Computed values

r²SCAN, for the best-conducting or the mean polarisation gives hexagonal Y3Th [P63/mmc] an E_pl of the lowest plasmon mode (best-conducting or average polarization) of 11.96 eV.
an optimally tuned hybrid (PBE-based, with a spin-orbit correction) predicts that enargite-type copper(I) tetrathiophosphate has a calculated optimally tuned hybrid-functional separation between the lowest direct gap and the fundamental gap of 0.11 eV.
r²SCAN+rVV10 predicts that cubic In8SbAs7 [F-43m] has a bulk modulus of 58 GPa.
HSE06 gives tetragonal Tm2PtN2 [I4/mmm] (remark: 4f levels left out) a calculated band gap of 0.00 eV.
HSE06 predicts that monoclinic PbCu2O2 [C2/c] has a volume of 15.5 A^3/atom. Experiment gives PbCu2O2 (C2/c) a volume of 15.08 Å³/atom (diffraction).
r2SCAN predicts that trigonal SrSnTeO6 (11-22) [P312] has a surface energy per unit area of 1.06 J m-2.
r²SCAN with the gap of HSE06, with independent particles gives orthorhombic Ti3Sn7O20 [Cmmm] a n_max at 633 nm of 2.18.
HSE06 gives rhombohedral Zn2InSbO6 [R3] a formation energy per atom of -1.52 eV per atom.
AMSET without the carriers' screening of phonons (r²SCAN's bands fitted to HSE06's, with spin-orbit coupling) predicts that Cu2MgSiTe4 [I-42m] has a polar optical phonon (POP) fraction of intrinsic hole scattering at 600 K of 91 %, a p-type power factor anisotropy at 600 K (AMSET, best-axis peak over worst-axis value at the same doping) of 1.1, a maximum p-type power factor along the best axis at 600 K from AMSET of 26.2 μW/(cm K²), a p-type conductivity at p = 10¹⁹ cm⁻³ and 600 K (AMSET) of 104 S/cm and an AMSET-calculated mobility at 600 K for a hole concentration of 10¹⁹ cm⁻³ of 65 cm² V⁻¹ s⁻¹.
r²SCAN+U predicts that monoclinic AlCrW2O8 [Cm] has a magnetization M of 0.00 μ_B/atom.
r2SCAN predicts that hexagonal Nb2Fe3Ir [P63/mmc] has a modulus of rigidity of 81 GPa and a Young's modulus (Y) of 214 GPa.
HSE06 gives cubic ZnSc2O4 [Fd-3m] (temperature: 300) a HSE06 BTE lattice thermal conductivity κ_L in the best-conducting direction at room temperature of 15.17 W/(m K), an average lattice thermal conductivity without isotope scattering at room temperature from the Boltzmann transport equation using HSE06 of 15.33 W/(m K), a relative contribution of four-phonon processes to the scattering of heat-carrying modes at room temperature, from the Boltzmann transport equation with HSE06 of 5.3 %, a phonon mean free path at 50% cumulative lattice thermal conductivity at room temperature (BTE, HSE06) of 82.6 nm, a κ_L along a at room temperature (HSE06, BTE) of 15.17 W/(m K) and a phononic thermal conductivity κ_ph parallel to the crystallographic b axis at room temperature from the BTE at the HSE06 level of 15.17 W/(m K).
r²SCAN+rVV10 predicts that rhombohedral CaGeSe2 [R-3m] has a formation energy per atom of -1.18 eV per atom.
G0W0 with the Bethe-Salpeter equation (from r²SCAN) predicts that Ca2ZnO3 [Cmc21] (remark: estimated for the indirect exciton, with the direct one at 4.37 eV) has a calculated optical gap E_opt from G_0W_0 plus the Bethe-Salpeter equation of 4.23 eV.
perturbation theory (r²SCAN) gives skutterudite Sn3Ir2S3 [R-3] a high-frequency dielectric constant used as input to AMSET of 12.9.
r2SCAN predicts that monoclinic TiV5C4 [C2/m] (remark: the magnetic order is undecided) has a largest atomic magnetic moment of 0.10 Bohr magnetons, a net magnetization of 0.04 T, a magnitude of the spin polarization at the Fermi level of 8 % and an energy gain of the FM state over the most stable alternative spin configuration of 1 meV per magnetic atom.
r²SCAN+U gives orthorhombic manganese orthotitanate [Pnma] a largest atomic magnetic moment of 4.20 Bohr magnetons, a net magnetization of 0.00 T and an energy gain of the FM state over the most stable alternative spin configuration of -31 meV per magnetic atom. As measured, Mn2TiO4 (spinel, Fd-3m) has a saturation moment per atom of 0.0643 μB. As measured, Mn2TiO4 (α, P4122) has an ordered moment of 4.8 μB (for Mn, Mn II and Mn III sites, neutron diffraction).
PBE0 predicts that Ba2Sc2O5 [Pbam] has a formation energy per atom of -3.28 eV per atom.
r2SCAN gives tetragonal LiMnTiO4 [P4322] a magnetization M of 0.00 μ_B/atom.
r²SCAN+U with independent particles and r²SCAN+U's gap, at long wavelengths predicts that monoclinic Gd2MoO6 [C2/c] has a long-wavelength birefringence in the independent-particle approximation of 0.107 and a long-wavelength refractive index (IPA) of 2.26.
r²SCAN+U gives tetragonal Ba2VSi2O8 [P4bm] (remark: the magnetic order is undecided) a magnetization M of 0.00 μ_B/atom.
r²SCAN+rVV10 gives rhombohedral Ba8AuN4 [R-3m] a bulk modulus of 28 GPa.
r²SCAN+rVV10 predicts that orthorhombic GeAsSe [Pnna] has a formation energy per atom of -0.20 eV per atom.
r²SCAN, for the best-conducting or the mean polarisation predicts that ZnAl5O8 [F-43m] has an E_pl of the lowest plasmon mode (best-conducting or average polarization) of 1.66 eV.